rock-salt SrO (space group Fm-3m); revPBE+D3; second-order elastic constant C33 176 GPa; second-order elastic constant C44 52.7 GPa; second-order elastic constant C66 52.7 GPa [measured: C44 = 59 GPa (cubic, single crystal, 300 K)]
hcp Re (space group No. 194); PBE+D3; second-order elastic constant C33 708 GPa; second-order elastic constant C44 165 GPa; second-order elastic constant C66 182 GPa [measured: C33 = 683 GPa (single crystal), C44 = 162.5 GPa (single crystal, 298 K, adiabatic), C66 = 171.4 GPa (hexagonal, single crystal, 298 K)]